Calculated properties

Compound & Space group & Case & Theory & Remark & Result & experiment \\
\hline
manganese platinum boride (Mn$_2$PtB$_2$) & Cmmm & - & PBEsol & doubtful: it relaxed to a cell whose proportions differ from the given one's by over 8% & V/N 9.6 Å3/atom & - \\
titanium nickel antimonide (TiNiSb) & P6$_3$mc & - & r²SCAN+rVV10 & - & N(E) within ~0.2 eV of E$_F$ 0.619 states/eV per atom & - \\
Al$_3$W$_3$Nb$_2$TaTi$_3$ & Imm2 & +1% biaxial strain in the (001) plane & HSE06 & - & V/N 16.4 Å3/atom & - \\
WPd$_2$ intermetallic & Immm & - & PET-MAD-S 1.6 (machine-learned potential) & without LO-TO splitting & highest optical phonon frequency at Γ 224 cm⁻¹ & - \\
CdZn3SnO6 & R3m & - & SevenNet-0+D3(BJ) (machine-learned potential) & - & bulk modulus 136 GPa & - \\
barium zinc oxide (BaZnO$_2$) & P3$_1$21 & - & SevenNet-l3i5 (machine-learned potential) & - & V/N 17.6 Å3/atom & volume 17.00 Å³/atom (diffraction) \\
HfRhPtZn & I-4m2 & - & PBEsol & without LO-TO splitting & highest optical phonon frequency at Γ 189 cm⁻¹ & - \\
BaSe2S & P-421m & -2% uniaxial strain along [100] & r2SCAN & - & strain-induced change in total energy 1.128 meV per atom; uniaxial stress (+ tensile, − compressive) -0.651 GPa & - \\
Y3PtAl3Sn2 & P-62m & on the lattice of Y3CoAl3Sn2 & optB88-vdW & - & N(E) within ~0.2 eV of E$_F$ 0.520 states/eV per atom & - \\
ordered In$_{0.75}$Al$_{0.25}$As$_{0.5}$Sb$_{0.5}$ & Pmm2 & - & SCAN0 & - & computed electronic band gap 1.30 eV & - \\
LiH$_2$PO$_3$S & Cm & - & HSE06 & doubtful: two programs disagree under PBEsol & lattice parameter a 5.936 Å; lattice constant b 6.670 Å & - \\
NbTi3Sb2P2 & P3m1 & +1.5% uniaxial strain along [0001] & HSE06 & - & V/N 17.9 Å3/atom & - \\
MgPtCuIn intermetallic & F$\bar{4}$3m & - & r2SCAN & - & N(E) within ~0.2 eV of E$_F$ 0.279 states/eV per atom; mean Fermi velocity ⟨v$_F$⟩ 11.87 10⁵ m/s; Drude plasma energy ħω_p averaged over directions 7.949 eV; bulk resistivity × MFP, directional mean 9.264 10⁻¹⁶ Ω m² & - \\
ordered Ba$_{0.5}$Ca$_{0.5}$Y$_2$O$_4$ & F$\bar{4}$3m & - & r2SCAN & - & static relative permittivity 13.6 & - \\
HfZrGe2O8 & Cm & - & r2SCAN & - & lowest optical phonon frequency at Γ (imaginary shown as negative) 91.63 cm⁻¹; orientationally averaged electronic relative permittivity ε$_r$,∞ 3.916; long-wavelength refractive index n$_∞$ averaged over polarisation directions 1.979 & - \\
yttrium niobium oxide (YNbO$_4$) & I4$_1$/amd & - & PET-OMAD-S+D3(BJ) (machine-learned potential) & - & V/N 14.1 Å3/atom & YNbO4 (C2/c): volume 12.22 Å³/atom (diffraction) \\
calcium indium oxide (Ca$_3$InO) & Pm$\bar{3}$m & at 6 GPa & LDA & - & N(E) within ~0.2 eV of E$_F$ 0.775 states/eV per atom & - \\
rock salt ZrO & Fm$\bar{3}$m & - & PET-OMat-S (machine-learned potential) & without LO-TO splitting & highest optical phonon frequency at Γ 385 cm⁻¹ & - \\
magnesium zirconium germanide (MgZr$_2$Ge) & P4/mmm & - & r2SCAN & - & V/N 19.7 Å3/atom & - \\
PbBrCl & P21/m & - & optPBE-vdW & - & computed electronic band gap 3.05 eV & - \\
Pb3Be2S5 & R-3m & - & PBEsol & - & N(E) within ~0.2 eV of E$_F$ 0.137 states/eV per atom & - \\
ordered GaTe$_{0.5}$Se$_{0.5}$ & Pm & - & MS-B86bl & - & electron effective mass 0.10 m₀ & - \\
ordered Hf$_{0.5}$Zr$_{0.5}$O$_2$ & C2/m & - & r2SCAN & - & ⟨d$_{NN}$⟩ (Zr site, 6-fold coordination) 2.096 Å & - \\
BiZn$_3$Ca$_3$Sb$_2$H$_3$ & R3 & - & r2SCAN & - & electron effective mass 0.24 m₀ & - \\
ordered Mg$_{0.4}$Zn$_{0.6}$Se & R3m & on the lattice of Mg2Zn3S5 & revM06 & - & computed electronic band gap 5.02 eV & - \\
YAg & Pm-3m & - & vdW-DF2 & - & computed electronic band gap 0.00 eV & band gap 0 eV (B2 (CsCl type), a metal, no gap) \\
Sn$_7$S$_5$Se$_2$ & R$\bar{3}$m & - & PBEsol & - & lowest optical phonon frequency at Γ (imaginary shown as negative) 24.56 cm⁻¹ & - \\
NbV3C4 & Pmm2 & - & HSE06 & - & N(E) within ~0.2 eV of E$_F$ 0.392 states/eV per atom & - \\
Al3As2Sb & P3m1 & - & PBEsol0 & - & computed E$_g$^dir 2.092 eV & - \\
yttrium zirconium nitride (YZrN$_2$) & P4/mmm & - & vdW-DF-cx & - & N(E) within ~0.2 eV of E$_F$ 0.222 states/eV per atom; mean Fermi velocity ⟨v$_F$⟩ 8.850 10⁵ m/s & - \\
silver niobium oxide (AgNb$_3$O$_8$) & C2/c & - & MACE-MPA-0+D3(BJ) (machine-learned potential) & - & heat of formation -2.40 eV/atom & - \\
rubidium gold fluoride (Rb$_2$AuF$_5$) & P4/mmm & - & PBEsol & without LO-TO splitting & highest optical phonon frequency at Γ 556 cm⁻¹ & - \\